Calculated properties

Formula & Symmetry & System & Theory & Remark & Result & observed \\
\hline
L12 YPt3 & Pm-3m, no. 221 & Ni_Pt center, substitution level 1/24 & DFT-r2SCAN & doubtful & electronic density of states near the Fermi level (within about 0.4 eV) 0.598 states/eV per atom & - \\
epsilon-Fe3N & - & - & optB88-vdW & - & electronic density of states near the Fermi level (within about 0.4 eV) 0.881 states/eV per atom; spin polarization near the Fermi level -37.53 %; largest atomic spin magnetic moment 1.959 Bohr magnetons & ordered moment 2 μB (powder, for Fe, SQUID magnetometry) \\
CaHfAs2 & R-3m, no. 166 & -0.5% biaxial strain in the (0001) plane ({111} of the parent cubic lattice) & DFT-PBE & - & electronic density of states near the Fermi level (within about 0.4 eV) 0.165 states/eV per atom & - \\
rock-salt HfN & - & - & DFT-PBE & - & electronic density of states near the Fermi level (within about 0.4 eV) 0.300 states/eV per atom & - \\
Zr2Mo2C3Si & P63mc & - & r2SCAN+D3(BJ)-ATM & - & electronic density of states near the Fermi level (within about 0.4 eV) 0.361 states/eV per atom & - \\
CaAgGe & P-62m & - & TPSS & - & electronic density of states near the Fermi level (within about 0.4 eV) 0.532 states/eV per atom & - \\
Al2Cu & P-3m1 & neutral C interstitial, 27-atom cell & LAK & - & electronic density of states near the Fermi level (within about 0.4 eV) 0.273 states/eV per atom & - \\
AgPt & P4/mmm, no. 123 & - & DFT-PBEsol & - & electronic density of states near the Fermi level (within about 0.4 eV) 0.711 states/eV per atom; directionally averaged bare plasma frequency 6.901 eV; intraband plasma frequency ω_p (E ∥ ab) 7.625 eV; c-axis Drude plasma frequency 5.159 eV; bulk resistivity × MFP, directional mean 8.256 10⁻¹⁶ Ω m²; basal-plane ρλ 6.733 10⁻¹⁶ Ω m² & - \\
Hf5N5O2 & C2/m & neutral N vacancy (site 2 of 3), 36-atom cell & DFT-r2SCAN & - & electronic density of states near the Fermi level (within about 0.4 eV) 0.123 states/eV per atom & - \\
Li2MgTl & Fm-3m, no. 225 & Zn_Tl center, with 25% zinc & DFT-PBE & doubtful & electronic density of states near the Fermi level (within about 0.4 eV) 0.339 states/eV per atom & - \\
AgAl3 & P4/mmm, no. 123 & Si_Al center (next to 4 Ag and 8 Al), 4.17% Si-doped, under -1% (001) epitaxial strain & DFT-PBE & - & electronic density of states near the Fermi level (within about 0.4 eV) 0.312 states/eV per atom & - \\
IrCoPd2As2 & Pmn2_1, no. 31 & - & LAK & - & electronic density of states near the Fermi level (within about 0.4 eV) 0.354 states/eV per atom & - \\
FeB-type LaSi & - & V_La^× center, 32-site supercell & DFT (LDA) & doubtful: the average over energy may be far from the value at the Fermi level itself, and can even change the other way & electronic density of states near the Fermi level (within about 0.4 eV) 0.769 states/eV per atom & - \\
ReMo3S5Se3 & Pm, no. 6 & - & PBE+D3(BJ) & - & electronic density of states near the Fermi level (within about 0.4 eV) 0.260 states/eV per atom; enthalpy of mixing ΔH_mix from the Pm end members Mo4S5Se3 and Re4S5Se3 23.23 meV atom⁻¹ & - \\
Co3PdSi4 & R3, no. 146 & Ga_Si center (next to 6 Co, 1 Pd and 6 Si), with 6.25% gallium & DFT-PBEsol & - & electronic density of states near the Fermi level (within about 0.4 eV) 0.325 states/eV per atom & - \\
alpha-Ge & - & Sb_Ge center, substitution level 1/32 & GFN1-xTB (tight binding) & - & electronic density of states near the Fermi level (within about 0.4 eV) 0.127 states/eV per atom & - \\
Fe2CoPd & P4/mmm & Al substituting for Fe, 1 in 16 & DFT-PBEsol & - & electronic density of states near the Fermi level (within about 0.4 eV) 0.813 states/eV per atom; spin polarization near the Fermi level -53.40 %; net spin magnetic moment per cell 56.88 Bohr magnetons; largest atomic spin magnetic moment 2.800 Bohr magnetons & - \\
NaCuMoN2 & P-4m2, no. 115 & - & r2SCAN+rVV10 & - & electronic density of states near the Fermi level (within about 0.4 eV) 0.496 states/eV per atom & - \\
Ca2Pd3Ge & R-3m & Zr substituting for Ca, 12.5% Zr & DFT-PBEsol & - & electronic density of states near the Fermi level (within about 0.4 eV) 0.469 states/eV per atom & - \\
Y2C2IBr & - & Cl_Br center in a sheet, substitution level 1/4 & DFT (LDA) & - & electronic density of states near the Fermi level (within about 0.4 eV) 0.262 states/eV per atom & - \\
Mn2Co2Al3In & Fmmm & - & DFT-PBE & - & electronic density of states near the Fermi level (within about 0.4 eV) 0.789 states/eV per atom; spin polarization near the Fermi level -41.20 %; largest atomic spin magnetic moment 1.949 Bohr magnetons; enthalpy of mixing ΔH_mix from the P4/mmm end members MnCoAl2 and MnCoIn2 84.46 meV atom⁻¹ & - \\
ZrTiNb & P-6m2, no. 187 & - & DFT-PBEsol & - & electronic density of states near the Fermi level (within about 0.4 eV) 1.399 states/eV per atom; enthalpy of mixing ΔH_mix from the P-6m2 end members ZrTi2 and ZrNb2 28.71 meV atom⁻¹ & - \\
CsErSe4 & P4/nbm, no. 125 & - & DFT-PBEsol & not the ground state & electronic density of states near the Fermi level (within about 0.4 eV) 0.892 states/eV per atom; spin polarization near the Fermi level -79.54 %; largest atomic spin magnetic moment 2.640 Bohr magnetons & - \\
Pt8GeSi3 & P2/m, no. 10 & V_Pt^× center (next to 1 Ge, 6 Pt and 3 Si), 24-site supercell & DFT-PBE & - & electronic density of states near the Fermi level (within about 0.4 eV) 0.318 states/eV per atom & - \\
rock-salt NiO & - & - & DFT-PBE & not the ground state & electronic density of states near the Fermi level (within about 0.4 eV) 0.583 states/eV per atom; spin polarization near the Fermi level -12.37 %; largest atomic spin magnetic moment 1.450 Bohr magnetons & ordered moment 2 μB (rock salt, for Ni) \\
Pt2GeSi & Pm & - & WC & - & electronic density of states near the Fermi level (within about 0.4 eV) 0.273 states/eV per atom & - \\
Ta3SnS6 & P6_3/mcm, no. 193 & - & DFT (LDA) & - & electronic density of states near the Fermi level (within about 0.4 eV) 0.259 states/eV per atom & - \\
ZrSnSe2S2 & P2/m, no. 10 & - & DFT (LDA) & doubtful & electronic density of states near the Fermi level (within about 0.4 eV) 0.223 states/eV per atom & - \\
AgPtGa8 & C222, no. 21 & - & DFT (LDA) & - & electronic density of states near the Fermi level (within about 0.4 eV) 0.362 states/eV per atom & - \\
WSnS2Se2 & P3m1 & neutral S vacancy (next to 3 W), 24-atom cell & r2SCAN+rVV10 & - & electronic density of states near the Fermi level (within about 0.4 eV) 0.296 states/eV per atom & - \\
Si5C3 & Pm & neutral Si vacancy (site 2 of 5), 32-atom cell & PBEsol+D3 & - & electronic density of states near the Fermi level (within about 0.4 eV) 0.188 states/eV per atom & - \\
L12 YAl3 & - & Zn_Al center, substitution level 1/24 & DFT-PBEsol & - & electronic density of states near the Fermi level (within about 0.4 eV) 0.302 states/eV per atom & - \\